compound  space group  case  measured  theory  result
CsPt₂Te₃ (cesium platinum telluride)  R3̄m  -  -  LDA  theoretical min. direct gap 0.622 eV
LiBGeO₄  I4̄  +1.2% biaxial strain in the (001) plane  -  HSE06@PBE  theoretical min. direct gap 6.835 eV
Ir-Ag compound IrAg  R3̄m  -  -  PBEsol  ΔH_f 0.4 eV atom⁻¹
SrCaAu4As4  C2/m  -  -  PBEsol  ΔH_f -0.5 eV atom⁻¹
3C-SiC  F4̄3m  at 12 GPa  SiC (F-43m) at ambient pressure: volume = 10.35 Å³/atom (diffraction)  PET-OMat-S (machine-learned potential)  volume 10 Å3/atom
SbGa₅As₆  P31m  -  -  PBEsol  theoretical bandgap energy 0.0 eV
AlB₃As₄  P4̄3m  -  -  PBEsol  min. optical phonon freq. at Γ (imag. as negative) 138.7 cm^-1
FeVO₃ (iron vanadium oxide)  R3c  +3% biaxial strain in the (0001) plane, other dimensions held  -  r²SCAN  DOS within ~0.2 eV of E_F 0.943 states/eV per atom; spin polarization near E_F 4.04 %; largest single-site spin moment (m_max) 3.951 Bohr magnetons; ⟨σ_∥⟩ (tension positive) 13.32 GPa